According to DFT (r2SCAN), the (110) surface of half-Heusler ScNiSb (F-43m) (no spin) has a γ_surf of 1.52 J/m2.
According to DFT (r2SCAN), Rb2LiRuH6 (11-21) (P-3m1, trigonal) (remark: may be polar) has a γ_surf of 0.32 J/m2.
At the r²SCAN+D4 level, C18S2F10 (P-1) shows a density ρ of 2.15 g/cm3 and a decomposition energy (negative if stable) of 279 meV atom⁻¹.
At the DFT (r2SCAN) level, LuMn2Ge2 (I4/mmm, tetragonal) shows a magnetic moment of 0.00 μB per atom.
At the MS2 level, Sr3Au8 (Immm, orthorhombic) shows a ΔE_f of -0.50 eV/atom.
At the the relaxation of a second structure type (r²SCAN) level, delafossite AgScO2 (R-3m, rhombohedral) shows a DFT band gap change on transformation to the chalcopyrite structure of -1.19 eV and a volumetric change ΔV/V upon conversion to the chalcopyrite-type phase of 11.3 %.
At the DFT (r2SCAN) level, GaAlO2 (R-3m) shows a shear modulus of 134 GPa and a Young's modulus of 320 GPa.
At the DFT (r2SCAN) level, C15 ZrZn2 (Fd-3m) (no spin) shows a density ρ of 7.45 g/cm3, an atomisation energy per atom of 3.20 eV/atom and a DOS at E_F of 1.442 per eV per atom. In the lab, ZrZn2 (cubic, Fd-3m) shows a density of 7.16 g/cm³.
At the DFT (r2SCAN) level, YIrAl (Pnma, orthorhombic) shows a magnetic moment of 0.00 μB per atom.
According to DFT (r2SCAN), Er3Ag3Ga8 (Immm, orthorhombic) (remark: 4f moments left out) has a magnetic moment of 0.00 μB per atom.
According to DFT (r2SCAN), Hf2Ta2Al3 (P6/mmm, hexagonal) has a density ρ of 10.70 g/cm3, a decomposition energy (negative if stable) of -11 meV atom⁻¹, an atomisation energy per atom of 6.04 eV/atom and a DOS at E_F of 0.47 per eV per atom.
At the DFT (r2SCAN) level, GaAsO4·H2O (P-1, triclinic) shows a volume per atom of 9.6 Å³ per atom.
At the DFT (r2SCAN) level, Zr5CdPb3 (11-22) (P6_3/mcm, hexagonal) shows a work function φ of 3.90 eV.
According to hybrid DFT (HSE06), CaBeO2 (I-42d, tetragonal) has a calculated E_g of 6.74 eV.
According to DFT (r2SCAN), alpha-Ga2O3 has a magnetic moment of 0.00 μB per atom.
At the AFQMC on cohesion (with the RPA's size correction) level, clinopyroxene MgGeO3 shows an atomisation energy per atom calculated with AFQMC of 5.18 eV/atom and a fraction of the cohesive energy due to electron correlation of 36.4 %.
At the diffusion Monte Carlo on cohesion (with LDA's fixed nodes) level, diopside (CaMgSi2O6) (C2/c) shows an atomisation energy per atom calculated with diffusion QMC of 6.15 eV/atom.
According to DFT (r2SCAN), Mg4Rh3Au (01-18) (R-3m, rhombohedral) has a work function φ of 4.21 eV.
At the DFT (r2SCAN) level, kalsilite (KAlSiO4) (P6_3, hexagonal) shows a volume per atom of 14.4 Å³ per atom. Experimentally, it has a volume of 14.35 Å³/atom (diffraction).
According to DFT (r2SCAN), Ni2PbSi (Pbcm, orthorhombic) has a ΔE_f of -0.15 eV/atom.
According to DFT (r2SCAN), Sc3NiGe2 (Pnma, orthorhombic) has a density ρ of 5.05 g/cm3, a decomposition energy (negative if stable) of 18 meV atom⁻¹, an atomisation energy per atom of 4.93 eV/atom and a DOS at E_F of 0.51 per eV per atom.
At the r²SCAN+DMFT at 600 K with a fixed double counting, paramagnetic level, Sc2Ni3Ge4 (Cmce) shows a calculated paramagnetic-phase band gap from dynamical mean-field theory of 0.0 eV, a DMFT mass enhancement of 1.14, a Sommerfeld constant per formula unit calculated within DMFT of 10.7 mJ/(mol K²), a largest DMFT instantaneous local moment m_inst along the spin quantisation axis of 0.99 μB and a largest long-lived local moment of the paramagnet along a single axis from dynamical mean-field theory of 0.05 μB.
At the DFT (r2SCAN) level, Zr3Co8Cu (R-3m, rhombohedral) shows a volume per atom of 13.4 Å³ per atom.
According to r²SCAN+U, the (100) surface of Li4Fe3GaO8 (P-4m2) has a γ_surf of 0.89 J/m2.
According to DFT (r2SCAN), FeIr4 (I4/m, tetragonal) has a maximum local magnetic moment of 3.20 μB, a saturation magnetisation μ_0M_s of 0.00 T, a magnitude of the spin polarisation of the Fermi-level density of states of 0.00 % and an E(lowest non-FM order) − E(FM) of -9 meV per magnetic atom.
According to a photovoltaic cell's simulation (drift-diffusion, with HSE06's gap and AMSET on r²SCAN's bands), Cu2SiTe3 (Cc, monoclinic) has a power conversion efficiency under 520 nm laser illumination of 11.3 %, a fill factor under 520 nm laser illumination of 69 %, an I_sc per watt of incident laser power at 520 nm of 417 mA/W and a V_oc under 520 nm laser irradiation of 0.39 V.
According to DFT (r2SCAN), Th4Pd15Cd (P4/mmm, tetragonal) has a ΔE_f of -0.85 eV/atom.
At the DFT (r2SCAN) level, SrNiH6 (R-3m, rhombohedral) shows a density ρ of 3.26 g/cm3, a decomposition energy (negative if stable) of 84 meV atom⁻¹ and an atomisation energy per atom of 2.80 eV/atom.
According to DFT (r2SCAN), Mn24Al5 (I-43m, cubic) has a maximum local magnetic moment of 3.40 μB, a saturation magnetisation μ_0M_s of 0.00 T and a magnitude of the spin polarisation of the Fermi-level density of states of 0.00 %.
At the r²SCAN+rVV10 level, Cu(C4H4N2)(NO3)2·2H2O (C2/c, monoclinic) shows a density ρ of 2.20 g/cm3, a decomposition energy (negative if stable) of 460 meV atom⁻¹ and an atomisation energy per atom of 4.26 eV/atom.
At the DFT (r2SCAN) level, GeSi7 (P-43m) shows a ΔE_f of 0.00 eV/atom.
At the DFT (r2SCAN) level, Sr3SiO (Pnma, orthorhombic) shows a magnetic moment of 0.00 μB per atom.